Computed values

ScFe2 [Fd-3m] was studied in DFT-r2SCAN, where its total magnetic moment per atom equals 1.1 μ_B/atom. In experiments on ScFe2 (P63/mmc), the net moment is 0.967 μB/atom (at 4.2 K, by magnetometry).

triclinic F$_{14}$Pt$_{2}$Xe$_{3}$ [P$\bar{1}$] was studied in r2SCAN+D4, where its total magnetic moment per atom equals 0.0 μ_B/atom.

Within r2SCAN+rVV10, hexagonal PaSb$_{5}$U$_{3}$ [P6$_{3}$/mcm] (remark: the magnetic order is undecided) is found to have a total magnetic moment per atom of 0.4 μ_B/atom.

tetragonal CdKNaTe$_{2}$ [P$\bar{4}$m2] was studied in HSEsol, where its total magnetic moment per atom equals 0.0 μ_B/atom.

orthorhombic IrLiO$_{3}$ [Fddd] was studied in DFT-r2SCAN (remark: the magnetic order is undecided), where its total magnetic moment per atom equals 0.4 μ_B/atom.

orthorhombic Cs$_{2}$S$_{2}$Te [Cmc2$_{1}$] was studied in DFT-PBE, where its total magnetic moment per atom equals 0.0 μ_B/atom.

Within r2SCAN+U, tetragonal Co$_{2}$Mg$_{4}$O$_{8}$Pt [I4/mmm] is found to have a total magnetic moment per atom of 0.0 μ_B/atom.

Mg2VO4 [Fd-3m] was studied in DFT-r2SCAN, where its total magnetic moment per atom equals 0.0 μ_B/atom.

strontiofluorite (F$_{2}$Sr) was studied in DFT-PBE, where its total magnetic moment per atom equals 0.0 μ_B/atom.

Within r2SCAN+rVV10, rhombohedral CsDyMg$_{2}$S$_{4}$ [R$\bar{3}$m] (remark: 4f moments left out) is found to have a total magnetic moment per atom of 0.0 μ_B/atom.

Within r2SCAN+rVV10, monoclinic Ag$_{2}$Rb$_{2}$SnTe$_{4}$ [P2/c] is found to have a total magnetic moment per atom of 0.0 μ_B/atom.

Within r2SCAN+U, monoclinic FeIO$_{3}$Sr$_{2}$ [Cm] is found to have a total magnetic moment per atom of 0.0 μ_B/atom.

Within r2SCAN+U, orthorhombic CsF$_{4}$Mn [Pmma] is found to have a total magnetic moment per atom of 0.0 μ_B/atom.

Within DFT-r2SCAN, NaCl-type NW is found to have a total magnetic moment per atom of 0.0 μ_B/atom.

tetragonal TiZn [P4/mmm] was studied in r2SCAN+rVV10, where its total magnetic moment per atom equals 0.0 μ_B/atom.

Within DFT-r2SCAN, monoclinic AsNaSe$_{2}$ [C2/c] is found to have a total magnetic moment per atom of 0.0 μ_B/atom.

tetragonal La$_{2}$MoO$_{6}$ [I$\bar{4}$2m] was studied in DFT-PBE, where its total magnetic moment per atom equals 0.0 μ_B/atom.

tetragonal KLaO$_{4}$Ti [P4/nmm] was studied in DFT-PBE, where its total magnetic moment per atom equals 0.0 μ_B/atom.

monoclinic FeSb$_{4}$Sr$_{2}$ [C2] was studied in DFT-r2SCAN, where its total magnetic moment per atom equals 0.0 μ_B/atom.

rhombohedral BLi [R$\bar{3}$m] was studied in DFT-r2SCAN, where its total magnetic moment per atom equals 0.0 μ_B/atom.

Ba2BiAcO6 [C2/m] was studied in DFT-r2SCAN, where its total magnetic moment per atom equals 0.0 μ_B/atom.

Within r2SCAN+rVV10, trigonal Pb$_{3}$SeTe$_{2}$ [P$\bar{3}$m1] is found to have a total magnetic moment per atom of 0.0 μ_B/atom.

Within r2SCAN+rVV10, CsLuSe2 [P-6m2] is found to have a total magnetic moment per atom of 0.0 μ_B/atom.

hexagonal Cr$_{2}$Cs$_{3}$Se$_{6}$Tl$_{3}$ [P$\bar{6}$2m] was studied in DFT-PBE, where its total magnetic moment per atom equals 0.0 μ_B/atom.